Benchmark for Sr2OI2 (Ibam)

Volume
- calculated, PET-OMat-S+D3(BJ) (machine-learned potential): 31.24 Å³/atom
- calculated, PBE+D3: 31 Å³/atom
- calculated, SevenNet-l3i5+D3(BJ) (machine-learned potential): 31.22 Å³/atom
- calculated, DFT-r2SCAN: 32.16 Å³/atom
- calculated, DFT-PBE: 32.93 Å³/atom
- calculated, DFT-PBEsol: 30.69 Å³/atom
- calculated, SCAN+rVV10: 31.49 Å³/atom
- calculated, WC: 30.7 Å³/atom
- calculated, MACE-MPA-0 (machine-learned potential): 32.94 Å³/atom
- calculated, r2SCAN+rVV10: 31.26 Å³/atom
- calculated, r2SCAN+D4: 31.69 Å³/atom
- expt.: 31.09 Å³/atom (173 K, diffraction)